Task: estimate the DFT-r2SCAN result for Ga2Ag5 (201) (C2/c) (remark: on (201), O next to Ga, H to Ag and Ga).
Answer: E_ads(dissociated H2O, adjacent fragments, r2SCAN) 0.33 eV

Q: What does RPBE give for L12 AuPd3 (221)?
A: The surface energy is 1.1 J m⁻².

Task: estimate the DFT-r2SCAN result for Ta12GaBi3O36 (010) (Cm).
Answer: surface energy 0.8 J m⁻²

Task: estimate the DFT-r2SCAN result for CsCl-type CoSi (Pm-3m).
Answer: bulk modulus B_0 214 GPa
In experiments on CoSi (P213), the bulk modulus is 207 GPa.

Q: What does DFT-HSE06 give for Zn3Rb2F8 (C2/m)?
A: The calculated smallest direct gap is 6.79 eV.

Task: estimate the r2SCAN+rVV10 result for LiBC (P6_3/mmc).
Answer: ρ 2.18 g/cm³, energy above the lowest-energy combination of other phases -88 meV per atom and cohesive energy 5.66 eV/atom

Task: estimate the HSE06+D3 result for InGa3N20O56 (I-4).
Answer: calculated band gap E_g 3.8 eV

Task: estimate the DFT-r2SCAN result for Fe31Pd32Cu (I4/mmm).
Answer: magnetic moment per atom 1.7 μB per atom

Q: What does DFT-PBEsol give for BiTi3 (Cmcm)?
A: The elastic shear modulus is 34 GPa and the Young modulus is 93 GPa.

Q: What does DFT-r2SCAN give for an Al interstitial defect in MoTi3C3 (Cmcm)?
A: The E_bind (single Al interstitial) is -3.72 eV, the insertion voltage for a single Al atom is -1.24 V, the volume change on inserting one Al atom is 15.1 Å^3 and the change in total magnetic moment of the cell on adding one Al atom is 0.00 μB.

Q: What does r2SCAN+rVV10 give for distorted antiperovskite Ca3AsN?
A: The volume per atom is 21 Å³/atom.
As measured, it has a volume of 21.54 Å³/atom (diffraction).

Task: estimate the DFT-r2SCAN result for ZnRhSc (Cmcm).
Answer: magnetic moment per atom 0.0 μB per atom